Calculated properties

cubic perovskite caesium cadmium fluoride by DFT (PBEsol) → low-frequency dielectric constant 9.7
GdFeO3-type monostrontium ruthenate by DFT (PBEsol) → density of states within about 0.4 eV of the Fermi energy 0.833 states/eV per atom
wurtzite InP in P63mc by PW91 → bulk modulus 61 GPa; vs experimental value: InP (F-43m): bulk modulus = 71 GPa (from measured elastic constants)
lithium chloride (LiCl) in I4/mmm, no. 139 by DFT (LDA) → calculated band gap E_g 5.55 eV; vs experimental value: LiCl (phase not stated): band gap = 9.4 eV (minimum gap)
As3GaIn2 in I-4m2, no. 119, biaxially strained by -3% in the (001) plane by PET-OMAD-S (machine-learned potential) → volume 25.6 Å^3/atom
nickel diarsenide (NiAs2) in C2/c, no. 15 by DFT (PBE) → frequency of the lowest Γ-point optical mode (negative values denote imaginary frequencies) 93.64 cm^-1
AgCu7O4 in R-3m by DFT (PBEsol) (remark: doubtful: it includes the strain energy of another functional's geometry) → heat of formation -0.35 eV atom⁻¹
ordered Hf0.5Zr0.5N in P4/mmm, no. 123 by SevenNet-0 (machine-learned potential) → G_VRH 98.57 GPa, Young's modulus (Voigt–Reuss–Hill average) 263.6 GPa, elastic stiffness coefficient c11 394.6 GPa, elastic stiffness coefficient c12 248.3 GPa, elastic stiffness coefficient c13 166.7 GPa, elastic stiffness coefficient c33 475.9 GPa
ordered In0.5Ga0.25Al0.25Sb0.25As0.75 in Cm, no. 8, -4.5% strain along the [100] axis, no transverse cell relaxation by DFT (PBEsol) → total energy per atom referenced to zero strain 20.34 meV per atom, stress along the uniaxial loading direction (positive for tension) -5.249 GPa
BHg3N3 in P4/mmm, no. 123 by DFT (PBEsol) → heat of formation 0.69 eV atom⁻¹
ordered W0.75Mo0.25S2 in Pmm2, no. 25, biaxially strained by +1.6% in the (010) plane by PET-MAD-S 1.6+D3(BJ) (machine-learned potential) → volume 18.4 Å^3/atom
Ti4MoCN4 in Imm2, +0.75% uniaxial strain along [010] by SevenNet-0 (machine-learned potential) → total energy per atom referenced to zero strain 0.800 meV per atom, stress along the uniaxial loading direction (positive for tension) 3.463 GPa
A-type Y2O3 in P-3m1 by DFT (PBE) → G_VRH 42.70 GPa, Young's modulus (Voigt–Reuss–Hill average) 116.3 GPa, elastic stiffness coefficient c11 240.6 GPa, elastic stiffness coefficient c12 137.1 GPa, elastic stiffness coefficient c13 93.05 GPa; vs experimental value: Y2O3 (Ia-3): Young's modulus = 176 GPa (ceramic); Y2O3 (cubic, Ia-3): shear modulus = 66.3 GPa
3R-gallium monoselenide by PBE+D3(BJ) → heat of formation -0.57 eV atom⁻¹; vs experimental value: GaSe (phase not stated): formation enthalpy = -38 kcal/mol (298 K)
BaSrHf2Ag4Bi4 in R3m by DFT (PBEsol) (remark: doubtful) → density of states within about 0.4 eV of the Fermi energy 0.546 states/eV per atom
FeRuCo3Ni3 in P-4m2, -1% uniaxial strain along [100] by MACE-MPA-0 (machine-learned potential) → total energy per atom referenced to zero strain 0.583 meV per atom, stress along the uniaxial loading direction (positive for tension) -1.600 GPa
AuGaSTe in Pm, no. 6 by DFT (PBE) → heat of formation -0.13 eV atom⁻¹
hcp metallic silver in P6_3/mmc, no. 194, initially HCP by DFT (LDA) → density of states within about 0.2 eV of the Fermi energy 0.275 states/eV per atom, ⟨v_F⟩ 13.52 10⁵ m/s, G_VRH 39.21 GPa, Young's modulus (Voigt–Reuss–Hill average) 107.2 GPa, energy relative to the face-centred cubic (fcc) structure 4.72 meV per atom, Poisson's ratio (Hill) 0.367; vs experimental value: Ag (Fm-3m): Young's modulus = 83 GPa (bulk reference value); Ag (fcc, Fm-3m): shear modulus = 30.3 GPa, Poisson's ratio = 0.367
Pb2Zr2P3Cl3 in P-6m2 by r2SCAN+SOC → volume 23.0 Å^3/atom
HfTiN2 in P4/nmm by DFT (PBE) → frequency of the lowest Γ-point optical mode (negative values denote imaginary frequencies) 113.0 cm^-1
ordered Hf0.25Zr0.75O2 in I-42m, no. 121 by DFT (PBEsol) → volume 11.0 Å^3/atom
zinc aluminum sulfide (ZnAl2S4) in I-4, no. 82 by DFT (PBEsol) → calculated E_g (direct) 3.098 eV
perovskite-type BLaRh3, [001] axis strained uniaxially by +0.75% by revPBE → volume 16.1 Å^3/atom; vs experimental value: unstrained BLaRh3 (Pm-3m): volume = 15.42 Å³/atom (diffraction)
germanium oxide (GeO2) in Pccn, no. 56 by PET-OMAD-S+D3(BJ) (machine-learned potential) → volume 15.8 Å^3/atom; vs experimental value: GeO2 (P42/mnm): volume = 9.26 Å³/atom (diffraction)